- orthorhombic AlNi3 in Cmmm, #65: BEEF-vdW N(E) within ~0.2 eV of EF 0.942 states/eV per atom, arithmetic mean of the Voigt and Reuss shear moduli 60.36 GPa, Young's modulus (Voigt–Reuss–Hill average) 162.0 GPa, energy difference ΔE with respect to the Pm-3m phase 63.81 meV atom⁻¹, Poisson's ratio (Voigt–Reuss–Hill average) 0.342, polycrystalline longitudinal sound velocity 5.866 km s⁻¹ [expt.: AlNi3 (L1_2, Pm-3m): shear modulus 77.8 GPa, Poisson's ratio 0.3; AlNi3 (Pm-3m): Young's modulus 203.1 GPa (polycrystal, 298 K)]
- triclinic Pd3HfTe2Se6 in P1, #1: PET-OMAD-S (machine-learned potential) (remark: without LO-TO splitting) top zone-centre optical mode 236 1/cm
- orthorhombic Al3Ir3NbTa2 in Amm2, #38: SCAN (remark: doubtful: it includes the strain energy of another functional's geometry) formation energy -0.81 eV/atom
- Ga2Zn2O5 in P-3m1: rev-vdW-DF2 (remark: doubtful: the cell is unstable against strain in DFT) single-crystal elastic constant C11 114.2 GPa, single-crystal elastic constant C12 294.4 GPa, single-crystal elastic constant C13 27.05 GPa, single-crystal elastic constant C33 73.16 GPa, single-crystal elastic constant C44 14.46 GPa
- trigonal Fe4SrBaO8 in P-31m, #162: r2SCAN (remark: not the ground state) calculated band gap Eg 1.04 eV
- monoclinic C4H4O2 in P21, #4, at a pressure of 1 GPa: HSE06+D3 CBM effective mass 1.64 m_0
- Ag12Al5Ga in P-62m: r2SCAN+SOC calculated band gap Eg 0.00 eV
- cubic PdRhV6 in Pm-3, #200: PBEsol N(E) within ~0.2 eV of EF 1.143 states/eV per atom, arithmetic mean of the Voigt and Reuss shear moduli 100.3 GPa, Young's modulus (Voigt–Reuss–Hill average) 262.1 GPa, single-crystal elastic constant C11 405.2 GPa, single-crystal elastic constant C12 137.1 GPa, single-crystal elastic constant C44 82.43 GPa
- LaAu2O4 in I41/a: SevenNet-l3i5 (machine-learned potential) arithmetic mean of the Voigt and Reuss shear moduli 34.66 GPa, Young's modulus (Voigt–Reuss–Hill average) 95.39 GPa, single-crystal elastic constant C11 170.5 GPa, single-crystal elastic constant C12 93.97 GPa, single-crystal elastic constant C13 106.6 GPa, single-crystal elastic constant C33 210.0 GPa
- trigonal Au2YbLiP2 in P-3m1, #164: r2SCAN formation energy -0.75 eV/atom
- monoclinic C6H6INO in P21, #4: RS-DDH calculated band gap Eg 5.79 eV
- monoclinic HgNa2SiSSe3 in Cm, #8: HSE06 mean atomic volume 25.5 Å^3/atom
- rhombohedral Ga3InN4 in R3m, #160, strained +3% in shear between [0001] and [1-100]: PBEsol+D3 calculated band gap Eg 0.60 eV [expt.: In0.25Ga0.75N (alloy, wurtzite, P63mc): band gap 2.71 eV (film, spectroscopic ellipsometry)]
- Ge5Si5C2 in Cm, +1.6% uniaxial strain along [010]: PET-OMat-S (machine-learned potential) mean atomic volume 18.0 Å^3/atom
- Sc4AuHgC2 in P-6m2: PET-OMAD-S (machine-learned potential) lowest Γ-point phonon frequency excluding acoustic modes (imaginary reported as negative) 48.12 1/cm
- Lu2NiZnO6 in C2/m: HSE06 CBM effective mass 1.77 m_0
- orthorhombic HgMg3TeSe3 in Ima2, #46: PET-OMat-S (machine-learned potential) mean atomic volume 29.5 Å^3/atom
- rhombohedral AlMo3Nb3V in R3, #146: HSE06 (remark: doubtful: it includes the strain energy of another functional's geometry) formation energy -0.16 eV/atom
- PtHgF6 in R-3, +0.8% uniaxial strain along [0001]: DD-RSH-CAM calculated band gap Eg 6.11 eV
- monoclinic VNb3Se10 in Pm, #6, (001) plane strained biaxially by +1%: HSE03 calculated band gap Eg 0.26 eV
- rhombohedral In3Al4AsBi6 in R3m, #160: r2SCAN mean atomic volume 33.4 Å^3/atom
- orthorhombic RuTiSi in Pnma, #62, (001) plane strained biaxially by -3%: PBEsol mean atomic volume 13.8 Å^3/atom [expt.: unstrained RuTiSi (Ima2): volume 14.16 Å³/atom (diffraction)]
- tetragonal In2Ga3P2Sb3 in I-4m2, #119: CAM-B3LYP (remark: doubtful: differences from other cells or methods may come from unequal k-meshes, smearings or other settings) calculated band gap Eg 3.37 eV
- CH3F in P21/c, at 2 GPa: evGW0@r2SCAN (remark: doubtful: the cells may differ in a second way, such as a distortion that only some of them made, so their differences needn't come from the stated change) calculated smallest direct gap 12.00 eV
- Mn4Co3Ni in I4/mmm: MACE-MPA-0 (machine-learned potential) mean atomic volume 12.1 Å^3/atom
- tetragonal In3Zn5La2 in P-4m2, #115: r2SCAN D_calc 7.128 g/cm3, average nearest-neighbor distance 2.764 angstrom, unit-cell parameter a 4.482 angstrom, c-axis length 11.01 angstrom, average distance from the In site to the atoms in its nearest-neighbour shell 2.802 angstrom
- rhombohedral Co3AlRu3 in R3m, #160, uniaxial [0001] strain of -3.6%: r2SCAN (remark: not the ground state; doubtful) E_strain 19.63 meV atom⁻¹, uniaxial stress (tension positive) -12.82 GPa
- tetragonal TiCaO3 in I4/mcm, #140, uniaxial [110] strain of -1.5%: r2SCAN (remark: doubtful) orientationally averaged effective hole mass (harmonic average) 0.709 m_0
- Cs2CdSnTeSe3 in Cmc21: r2SCAN+D3(BJ)-ATM orientationally averaged effective hole mass (harmonic average) 0.686 m_0
- Au3Pd in I4/mmm: r2SCAN Debye temperature from elastic constants 163.9 K
- tetragonal Zn4AuCuPt2La2 in P-4m2, #115, uniaxial [110] strain of +2.25%: PET-OMAD-S (machine-learned potential) E_strain 1.043 meV atom⁻¹, uniaxial stress (tension positive) 0.747 GPa
- rhombohedral BiInLi2Cl6 in R-3, #148: mBJ CBM effective mass 1.24 m_0